First-principles data

r2SCAN+U run on Ba4Cu3O6Se in No. 229 finished: V/N = 17.3 A^3/atom
rev-vdW-DF2 run on InS (indium monosulfide) in No. 12 finished: V/N = 26.3 A^3/atom [measured: InS (Pnnm): volume 23.29 Å³/atom (diffraction)]
HSE run on Na2CuSbSe4 in I-4 finished: V/N = 28.4 A^3/atom
r²SCAN run on TlY7N7 in No. 123 finished: V/N = 16.0 A^3/atom
r²SCAN run on Na2Al2O(BO3)2 in No. 163 finished: V/N = 11.8 A^3/atom [measured: volume 11.78 Å³/atom (diffraction)]
r2SCAN+rVV10 run on Th5Au2Bi in No. 140 finished: V/N = 28.7 A^3/atom
r²SCAN run on zincblende lanthanum nitride finished: V/N = 22.0 A^3/atom [measured: LaN (Fm-3m): volume 18.50 Å³/atom (diffraction)]
r²SCAN run on La2Ce3N6 in No. 12 finished: V/N = 18.5 A^3/atom
r²SCAN run on scheelite lutetium niobate finished: V/N = 11.9 A^3/atom
r²SCAN run on Ta21Se4S3 in No. 25 finished: V/N = 18.6 A^3/atom
r2SCAN+rVV10 run on Na3ScCl6 in No. 1 finished: V/N = 24.5 A^3/atom
r²SCAN run on Sc2In(AsO4)3 in No. 74 finished: V/N = 11.7 A^3/atom